Computed values

HgZnSe2 (space group Pna21), for T = 300 K by r²SCAN+rVV10 => single-grain lattice thermal conductivity κ_l (a axis, 100 nm grain) 0.56 W m⁻¹ K⁻¹, intragranular κ_lat along the b axis (grain size 100 nm) 0.59 W m⁻¹ K⁻¹, lattice thermal conductivity κ_L of an individual 100 nm crystallite along the c axis 0.61 W m⁻¹ K⁻¹
Bi4In2S9 (space group P-3c1), for T = 300 K by r²SCAN+rVV10 => single-grain lattice thermal conductivity κ_l (a axis, 100 nm grain) 1.0 W m⁻¹ K⁻¹, intragranular κ_lat along the b axis (grain size 100 nm) 1.0 W m⁻¹ K⁻¹, lattice thermal conductivity κ_L of an individual 100 nm crystallite along the c axis 1.1 W m⁻¹ K⁻¹
CsCuCl3 (space group P6122) by r²SCAN+rVV10 and HSE06 => high-frequency dielectric constant 3.14, vibrational part of the static dielectric constant 3.49, refraction index 1.77, optical birefringence 0.092, below-bandgap Fresnel reflectance 0.078, electronic polarisability 13.1 Å³ per formula unit [experiment: refractive index = 1.75 (powder, at 589 nm, in the basal plane, grain immersion)]
Zn3Al2Te6 (space group R3) by r²SCAN+rVV10 => average on-site IFC (Zn) 87 N/m, average on-site IFC (Al) 133 N/m, average on-site IFC (Te) 117 N/m
HfSe2 (space group R-3m), for T = 300 K by r²SCAN+rVV10 => lattice thermal conductivity 8.6 W m⁻¹ K⁻¹, k_L (no isotope scattering) 8.7 W m⁻¹ K⁻¹, polycrystalline lattice thermal conductivity (100 nm grain size) 4.4 W m⁻¹ K⁻¹, lattice heat diffusivity 5.6 mm²/s, C_V/V 1.53 MJ/(m³ K), anharmonic linewidth/frequency (heat-capacity-weighted, %) 2.8
Ag2InGaO4 (space group P-3m1) by r2SCAN => closest Ga–O contact distance 2.04 Å, closest Ag–O contact distance 2.09 Å, closest In–O contact distance 2.14 Å
Cu2ZnGeTe2S2 (space group C2), free holes by HSE06+SOC => maximum S²σ/τ at 300 K 9.9 ×10¹⁰ W/(m K² s), maximum S²σ/τ at 600 K 36 ×10¹⁰ W/(m K² s), maximum S²σ/τ at 900 K 63 ×10¹⁰ W/(m K² s)
Ca2MnHfO6 (space group P21/c) by r²SCAN+U => net magnetic moment μ 0.00 μB/atom
AgAsO3 (space group R-3), electrons as charge carriers by HSE06+SOC => Seebeck coefficient at 900 K and a carrier concentration of 1e+18 cm⁻³ -482 μV K⁻¹, Seebeck coefficient at 900 K and a carrier concentration of 1e+19 cm⁻³ -287 μV K⁻¹, Seebeck coefficient at 900 K and a carrier concentration of 1e+20 cm⁻³ -117 μV K⁻¹
BaAl4Sb2O12 (space group I4/m) by r2SCAN => highest longitudinal-optic (LO) polar mode frequency 844 cm⁻¹
Mn3FeS4 (space group P-43m) by r2SCAN (remark: has imaginary modes; without LO-TO splitting) => highest optical phonon frequency at Γ 323 cm⁻¹
Ca3Cu2Zn2As4 (space group P-3m1) by r2SCAN (remark: may be too low, without LO-TO splitting) => high-frequency edge of the phonon DOS 250 cm⁻¹
Nb2S9 (space group P-1), free holes by HSE06+SOC => Seebeck coefficient at 600 K and a carrier concentration of 1e+18 cm⁻³ 686 μV K⁻¹, Seebeck coefficient at 600 K and a carrier concentration of 1e+19 cm⁻³ 488 μV K⁻¹, Seebeck coefficient at 600 K and a carrier concentration of 1e+20 cm⁻³ 289 μV K⁻¹, Seebeck coefficient at 600 K and a carrier concentration of 1e+21 cm⁻³ 86 μV K⁻¹
YWN3 (space group Pm), for T = 600 K by r2SCAN => single-grain lattice thermal conductivity κ_l (a axis, 100 nm grain) 5.4 W m⁻¹ K⁻¹, intragranular κ_lat along the b axis (grain size 100 nm) 7.6 W m⁻¹ K⁻¹, lattice thermal conductivity κ_L of an individual 100 nm crystallite along the c axis 4.6 W m⁻¹ K⁻¹
Sr(OH)2 (space group Pnma) by r2SCAN => highest longitudinal-optic (LO) polar mode frequency 3784 cm⁻¹
CuMnGaSe3 (space group Cm), for T = 300 K by r2SCAN => a-axis phonon thermal conductivity κ_ph 5.0 W m⁻¹ K⁻¹, κ_L,b 6.1 W m⁻¹ K⁻¹, lattice thermal conductivity along the c axis 5.2 W m⁻¹ K⁻¹